DFT results

MACE-MPA-0 (machine-learned potential) predicts that NiAg2 (space group I4/mmm) (remark: without LO-TO splitting) has a top zone-centre optical mode of 178 cm⁻¹. PBEsol gives HfAu2 (space group I4/mmm) (external pressure of 4 GPa) (remark: without LO-TO splitting) a top zone-centre optical mode of 156 cm⁻¹. PBE predicts that ordered In0.75Ga0.25P (space group P-43m) (-3% [110] uniaxial strain) (remark: without LO-TO splitting) has a top zone-centre optical mode of 325 cm⁻¹. PBEsol gives ZrSi7C8 (space group Pm) (remark: without LO-TO splitting) a top zone-centre optical mode of 879 cm⁻¹. SevenNet-l3i5 (machine-learned potential) predicts that LuTaO4 (space group P-4m2) (remark: without LO-TO splitting) has a top zone-centre optical mode of 676 cm⁻¹. PBE gives rhombohedral BaTiO3 (remark: without LO-TO splitting) a top zone-centre optical mode of 539 cm⁻¹. As measured, it has a highest zone-centre phonon of 522 cm⁻¹ (single crystal, Raman scattering). PET-OMat-S+D3(BJ) (machine-learned potential) gives ZrGeTe (space group P4/nmm) (-1.2% [001] uniaxial strain) (remark: without LO-TO splitting) a top zone-centre optical mode of 247 cm⁻¹. PET-OMat-S (machine-learned potential) gives hcp Rh (space group P63/mmc) (external pressure of 6 GPa) (remark: without LO-TO splitting) a top zone-centre optical mode of 249 cm⁻¹. PBEsol gives SnTi3Te8 (space group P-4) (remark: without LO-TO splitting) a top zone-centre optical mode of 273 cm⁻¹. MACE-MPA-0 (machine-learned potential) gives ordered Mg0.4Zn0.6O (space group R3m) (remark: without LO-TO splitting) a top zone-centre optical mode of 573 cm⁻¹. PET-MAD-S 1.6+D3(BJ) (machine-learned potential) gives AgCuCl2 (space group P-4m2) (remark: without LO-TO splitting) a top zone-centre optical mode of 259 cm⁻¹. PET-MAD-S 1.6 (machine-learned potential) gives YGa3Al2N6 (space group P3m1) (remark: without LO-TO splitting) a top zone-centre optical mode of 840 cm⁻¹.